{"formula": "TiTaNbN3", "sg": "C2/m, no. 12", "xc": "LDA", "mean atomic volume [Å³/atom]": 10.0}
{"formula": "Sc3Y2N5", "sg": "I4/mmm", "xc": "PW91", "mean atomic volume [Å³/atom]": 12.9}
{"formula": "BiScO3", "sg": "R-3c", "experiment": "BiScO3 (C2): volume 13.73 Å³/atom (diffraction)", "xc": "WC", "mean atomic volume [Å³/atom]": 13.0}
{"formula": "FeCoTe3O8", "sg": "C2, no. 5", "xc": "PBE+U", "mean atomic volume [Å³/atom]": 15.5}
{"formula": "2H-SiC", "sg": "P63mc", "case": "+1.5% biaxial strain in the (0001) plane", "experiment": "unstrained SiC (P63mc): volume 10.34 Å³/atom (diffraction)", "xc": "Vashishta (force field)", "mean atomic volume [Å³/atom]": 10.4}
{"formula": "double perovskite caesium silver antimony chloride", "case": "-3% [001] uniaxial strain", "experiment": "unstrained Cs2AgSbCl6 (Fm-3m): volume 30.32 Å³/atom (213 K, diffraction)", "xc": "PET-OMAD-S (machine-learned potential)", "mean atomic volume [Å³/atom]": 29.3}
{"formula": "CoNi2Cu2", "sg": "R3m, no. 160", "xc": "EAM (force field)", "mean atomic volume [Å³/atom]": 11.3}
{"formula": "CuZnAlSb2", "sg": "Pmmm, no. 47", "xc": "PET-MAD-S 1.6 (machine-learned potential)", "mean atomic volume [Å³/atom]": 21.1}